DFT results

| Crystal | Symmetry | System | measured | Method | Remark | Result |
|---|---|---|---|---|---|---|
| Ta₅TiC₆ | P3̄m1, no. 164 | - | - | DFT-PBEsol | - | formation energy -0.74 eV per atom |
| HfTiNbN3 | I4mm | +0.5% uniaxial strain along [110] | - | SevenNet-l3i5 (machine-learned potential) | - | energy relative to the unstrained cell 0.338 meV/atom; uniaxial stress, positive in tension 1.946 GPa |
| BaTiO3 | Amm2 | +1% biaxial strain in the (010) plane | unstrained BaTiO3 (Amm2): volume 12.87 Å³/atom (diffraction) | DFT-PBE | - | volume 13.9 Å³ per atom |
| Si5CGe4 | Imm2 | +1.5% biaxial strain in the (001) plane, other dimensions held | - | MACE-MPA-0 (machine-learned potential) | - | lowest optical phonon at the zone centre (negative if imaginary) 73.25 cm⁻¹ |
| AuNa₃I₄ | R3̄m, no. 166 | - | - | DFT-PBE | - | formation energy -0.98 eV per atom |
| Sn₃CdS₄ | P4mm, no. 99 | - | - | DFT (LDA) | - | volume 23.0 Å³ per atom |
| SnHfS₄ | P3m1, no. 156 | -2% (0001) biaxial strain | - | PBE+D3(BJ) | - | electron effective mass 0.50 electron masses |
| Zn₂CdMgO₄ | P3m1, no. 156 | under uniaxial strain of +2% in the [112̄0] direction | - | DFT-PBE | - | lattice constant a 3.358 Å; lattice constant c 10.91 Å; density 5.096 g/cm³; mean distance to the nearest neighbour 2.019 Å; shortest distance from Zn to its first shell of neighbours 1.991 Å; longest distance from Zn to its first shell of neighbours 2.043 Å |
| Al₂GaInO₆ | R3, no. 146 | R3 configuration, 88% heteroatomic pairs | - | DFT-r2SCAN | - | volume 9.7 Å³ per atom |
| Zn₅GdEr₄ | P4/mmm, no. 123 | - | - | PBE+U | - | lattice constant a 3.550 Å; lattice constant c 17.79 Å |
| rock-salt InN | Fm3̄m, no. 225 | initially in the B1 phase | InN (P63mc): formation enthalpy -4.8 kcal/mol, or -0.104 eV/atom (298 K) | DFT-PBE | - | formation energy 0.30 eV per atom |
| VN | P6₃/mmc, no. 194 | -3% (0001) biaxial strain | unstrained VN (rocksalt, Fm-3m): density 6.04 g/cm³ (X-ray density) | DFT-r2SCAN | - | lattice constant a 2.666 Å; lattice constant c 5.341 Å; density 6.559 g/cm³; mean distance to the nearest neighbour 2.038 Å; shortest distance from V to its first shell of neighbours 2.038 Å; longest distance from V to its first shell of neighbours 2.038 Å |
| Sn₂OF₂ | C2/m, no. 12 | +1% (001) biaxial strain | - | HSE06@PBE | - | computed smallest direct gap 3.428 eV |
| Ni₃SmSi₂ | P6/mmm, no. 191 | - | - | DFT-PBE | - | lattice constant a 5.224 Å; lattice constant c 3.637 Å |
| Sn₃Si₃P₈ | P6̄, no. 174 | 1 GPa | - | DFT-PBEsol | - | volume 24.2 Å³ per atom |
| MoZrLi₂O₆ | R3, no. 146 | - | - | AM05 | - | volume 11.4 Å³ per atom |
| GaBN2 | P-62m | - | - | r2SCAN+rVV10 | - | hole mass (harmonic mean over directions) 1.178 m_e |
| TaNbO5 | P1 | P1 order with 67% unlike pairs | - | DFT-PBEsol | doubtful: the cells may differ in a second way, such as a distortion that only some of them made, so their differences needn't come from the stated change | density 6.069 g/cm³; mean distance to the nearest neighbour 1.884 Å |
| AlScAs₂ | P4/mmm, no. 123 | - | - | MACE-MPA-0 (machine-learned potential) | - | volume 19.9 Å³ per atom |
| Al₃InP₂As₂ | R3m, no. 160 | - | - | PBE+D3 | - | hole mass (harmonic mean over directions) 0.262 m_e |
| SiGe | Cm, no. 8 | - | - | rVV10 | doubtful | electron effective mass 0.26 electron masses |
| PbSrTl₂I₆ | C2/m, no. 12 | -1.5% (001) biaxial strain | - | DFT-r2SCAN | - | hole mass (harmonic mean over directions) 1.482 m_e; energy relative to the unstrained cell 1.757 meV/atom; mean in-plane stress, positive in tension -0.455 GPa |
| Th₂N₂Se | I4/mmm, no. 139 | - | - | DFT-r2SCAN | doubtful | electron effective mass 0.71 electron masses |
| Hf2Sn2SeS7 | P1 | +1.5% biaxial strain in the (001) plane, other dimensions held | - | DFT-PBEsol | - | energy relative to the unstrained cell 4.935 meV/atom; mean in-plane stress, positive in tension 2.634 GPa |
| CuZnSn2O6 | R3 | at 16 GPa | - | DFT-PBEsol | - | density of states at the Fermi level 0.437 states/eV per atom; spin polarisation near the Fermi level -100 %; largest spin moment on one atom 0.618 μB |
| HfMo3N4 | P-3m1 | - | - | PET-OMAD-S (machine-learned potential) | - | lowest optical phonon at the zone centre (negative if imaginary) 104.0 cm⁻¹ |
| PbCl₂ | - | atomically thin sheet | - | DFT (LDA) | - | ionization energy 7.31 eV |
| GaIn₂ScO₆ | R3, no. 146 | - | - | SevenNet-l3i5 (machine-learned potential) | - | elastic constant C44 63.18 GPa; Poisson's ratio (Hill average) 0.327; longitudinal speed of sound in a polycrystal 6.486 km/s; transverse speed of sound in a polycrystal 3.285 km/s; elastic Debye temperature 477.5 K |
| fresnoite (TiBa₂Si₂O₈) | - | - | - | PBE+U | - | computed band gap 4.35 eV |
| LiNO₃ | R3̄c, no. 167 | under uniaxial strain of +2.25% in the [112̄0] direction | - | GW (G₀W₀@PBE) | - | computed band gap 6.69 eV |
| InB₂Sb₃ | P3m1, no. 156 | - | - | PET-OMat-S (machine-learned potential) | without LO-TO splitting | highest zone-center phonon 593 cm⁻¹ |
| Ru₇IrGe₂Si₆ | Pm, no. 6 | - | - | DFT-PBE | - | volume 14.0 Å³ per atom |